Simulation summary

| compound | space group | case | theory | average volume per atom [Å^3/atom] | observed |
|---|---|---|---|---|---|
| Fe3CoPd2 | P3m1, #156 | - | PET-OMat-S (machine-learned potential) | 13.0 | - |
| HfZr2Nb2N5 | Cm, #8 | uniaxial [010] strain of +3% | PET-MAD-S 1.6 (machine-learned potential) | 11.7 | - |
| 2H-Si | - | - | GFN1-xTB (tight binding) | 22.0 | Si (Fd-3m): volume = 20.02 Å³/atom (diffraction) |
| SiGe | Pmma | - | GFN1-xTB (tight binding) | 23.1 | - |
| BaTiO2S | P4/mmm, #123 | - | PBE | 16.4 | - |
| Ga2PSb | R3m | -3% biaxial strain in the (0001) plane | PBEsol | 23.1 | - |
| PtVGeSi | Pm, #6 | biaxially strained by -3% in the (001) plane | PET-OMat-S (machine-learned potential) | 14.9 | - |
| AuInO2 | P6_3/mmc, #194 | uniaxial [11-20] strain of +2.4% | PBEsol | 14.8 | - |
| InGa2P3 | P3m1, #156 | biaxially strained by +1% in the (0001) plane | GFN1-xTB (tight binding) | 23.8 | - |
| CdZnO2 | P3m1, #156 | P = 10 GPa | PET-OMat-S (machine-learned potential) | 13.5 | - |
| CsLiMnO3 | Cmcm, #63 | - | PBE+U | 16.8 | - |
| MgZn5O6 | Cm, #8 | biaxially strained by -2.25% in the (001) plane | PBE | 12.1 | - |
| LaIrGe3 | I4mm | +2% biaxial strain in the (001) plane | LDA | 19.8 | - |
| GdPd6As4 | P-6m2, #187 | - | PBE+U | 17.4 | - |
| Zr2NiZnAl2 | C2/m | -2% biaxial strain in the (001) plane | PBE | 16.6 | - |
| PbSiC2 | P6_3mc, #186 | - | PBE | 14.5 | - |